{"formula": "Ca2V2O7", "sg": "Ima2", "xc": "r2SCAN meta-GGA", "remark": "without LO-TO splitting", "highest Γ-point phonon frequency [cm^-1]": 915}
{"formula": "β-Bi2O3", "xc": "GGA-PBEsol", "remark": "without LO-TO splitting", "highest Γ-point phonon frequency [cm^-1]": 603}
{"formula": "Li2Ag3ReO6", "sg": "C2/m", "xc": "HSE06 hybrid DFT", "remark": "without LO-TO splitting", "highest Γ-point phonon frequency [cm^-1]": 857}
{"formula": "Ga3AlP4", "sg": "Pmn2_1", "xc": "HSEsol", "remark": "without LO-TO splitting", "highest Γ-point phonon frequency [cm^-1]": 450}
{"formula": "Sc6WO12", "sg": "R-3", "xc": "r2SCAN meta-GGA", "remark": "without LO-TO splitting", "highest Γ-point phonon frequency [cm^-1]": 835}
{"formula": "LiTiOF3", "sg": "Pc", "xc": "r2SCANh", "remark": "without LO-TO splitting", "highest Γ-point phonon frequency [cm^-1]": 898}
{"formula": "LiSrP", "sg": "P6_3/mmc", "xc": "r2SCAN+rVV10", "remark": "without LO-TO splitting", "highest Γ-point phonon frequency [cm^-1]": 415}
{"formula": "La2ScAlO6", "sg": "P2_1/c", "xc": "r2SCAN meta-GGA", "remark": "without LO-TO splitting", "highest Γ-point phonon frequency [cm^-1]": 720}
{"formula": "Cd3Ga2Ti3O12", "sg": "P1", "xc": "r2SCANh", "remark": "without LO-TO splitting", "highest Γ-point phonon frequency [cm^-1]": 797}
{"formula": "CaHgO2", "sg": "Cmcm", "xc": "r2SCAN0", "remark": "without LO-TO splitting", "highest Γ-point phonon frequency [cm^-1]": 770}
{"formula": "Tc2GaAlSi2", "sg": "C2", "xc": "HSEsol", "remark": "without LO-TO splitting", "highest Γ-point phonon frequency [cm^-1]": 476}
{"formula": "LuBeF5", "sg": "Pnma", "xc": "PBE0", "remark": "without LO-TO splitting", "highest Γ-point phonon frequency [cm^-1]": 934}
{"formula": "KNa11Al4F24", "sg": "R3", "xc": "r2SCAN meta-GGA", "remark": "without LO-TO splitting", "highest Γ-point phonon frequency [cm^-1]": 631}
{"formula": "La3BeTiS7", "sg": "P6_3", "xc": "r2SCAN+U", "remark": "without LO-TO splitting", "highest Γ-point phonon frequency [cm^-1]": 542}
{"formula": "CoTiTa2O8", "sg": "C2/m", "xc": "r2SCAN+U", "remark": "without LO-TO splitting", "highest Γ-point phonon frequency [cm^-1]": 842}
{"formula": "FeB2O4", "sg": "I-42d", "xc": "r2SCAN+U", "remark": "without LO-TO splitting", "highest Γ-point phonon frequency [cm^-1]": 1169}
{"formula": "Mg2Si5O12", "sg": "P2/c", "xc": "r2SCAN meta-GGA", "remark": "without LO-TO splitting", "highest Γ-point phonon frequency [cm^-1]": 1201}
{"formula": "NaBa7Fe2Ti3Nb3O24", "sg": "R3m", "xc": "PBEsol+U", "remark": "without LO-TO splitting", "highest Γ-point phonon frequency [cm^-1]": 799}
{"formula": "Zn2SiO4", "sg": "Fddd", "xc": "r2SCAN meta-GGA", "remark": "without LO-TO splitting", "highest Γ-point phonon frequency [cm^-1]": 972}
{"formula": "MgW2O7", "sg": "P2_1/m", "xc": "r2SCANh", "remark": "without LO-TO splitting", "highest Γ-point phonon frequency [cm^-1]": 1072}
{"formula": "CsPr2LuRe2O12", "sg": "R-3", "xc": "r2SCAN0", "remark": "without LO-TO splitting", "highest Γ-point phonon frequency [cm^-1]": 964}
{"formula": "Sr2TiVO6", "sg": "I4/mmm", "xc": "r2SCAN+U", "remark": "without LO-TO splitting", "highest Γ-point phonon frequency [cm^-1]": 830}
{"formula": "CaCuO2", "sg": "P4/mmm", "measured": "CaCuO2 (infinite-layer, P4/mmm): highest zone-centre phonon 573 cm⁻¹ (film, 300 K, infrared reflectivity)", "xc": "r2SCAN+U", "remark": "without LO-TO splitting", "highest Γ-point phonon frequency [cm^-1]": 603}
{"formula": "LaGaAlN3", "sg": "Cc", "xc": "r2SCAN meta-GGA", "remark": "without LO-TO splitting", "highest Γ-point phonon frequency [cm^-1]": 739}